DFT results

When ordered In0.75Ga0.25Se [Pm, monoclinic] is calculated with HSE06, the computed minimum vertical band gap is 1.119 eV.

We ran RPBE on the (100) facet of monoclinic GaAlO3 (film 11.5 angstroms in thickness) and found that its computed band-gap energy is 3.41 eV. Experimentally, GaAlO3 (alloy, R-3c) has a band gap of 6.45 eV (film, XPS energy-loss onset).

When the (001) facet of rock-salt CsCl (film 13.8 angstroms in thickness) is calculated with HSE06@PBE, the E_vac − E_VBM is 6.79 eV. Experiment gives CsCl (Pm-3m) an ionisation energy of 7.71 eV (photoelectric threshold).

When the (010) surface of GeSiO4 [Cmmm] (12.3 Å film) is calculated with PBEsol, the electron affinity χ is 5.49 eV.

We ran r2SCAN on the (110) facet of B2 CoAl [Pm-3m, cubic] (film 8.0 angstroms in thickness) and found that its WF is 4.92 eV.

We ran PET-MAD-S 1.6 (machine-learned potential) on the neutral P_As defect in ordered InP0.5As0.5 [I-42d, tetragonal] (32-atom host supercell, chemical potentials taken from the elemental phases) and found that its formation enthalpy is 0.04 eV.

When MoSTe [R3m, rhombohedral] is calculated with PBE+D3(BJ), the V/N is 20.1 A^3/atom.

When the P_O defect in MnO2 [P42nm, tetragonal] (sublattice concentration 1/24) is calculated with r2SCAN, the cell spin magnetic moment is 3 μB and the largest single-site spin moment (m_max) is 3.135 μB.

We ran PBE on the (11-20) facet of Cd2PCl [P3m1, trigonal] (film 8.6 angstroms in thickness) and found that its E_vac − E_VBM is 5.31 eV.

When the (001) facet of PtSn4 [Ccce, orthorhombic] (film 9.6 angstroms in thickness) is calculated with PBEsol, the specific surface energy is 0.80 J m⁻².

When the Ni_Pd defect in FePdSi4 [R-3m, rhombohedral] (sublattice concentration 1/4) is calculated with LDA, the average DOS within approximately ±0.4 eV of the Fermi level is 0.456 states/eV per atom.

When Ga substituting for Sb in half-Heusler NbCoSb [F-43m] (1 in 8) is calculated with PBEsol, the ΔE_sub is -1.16 eV.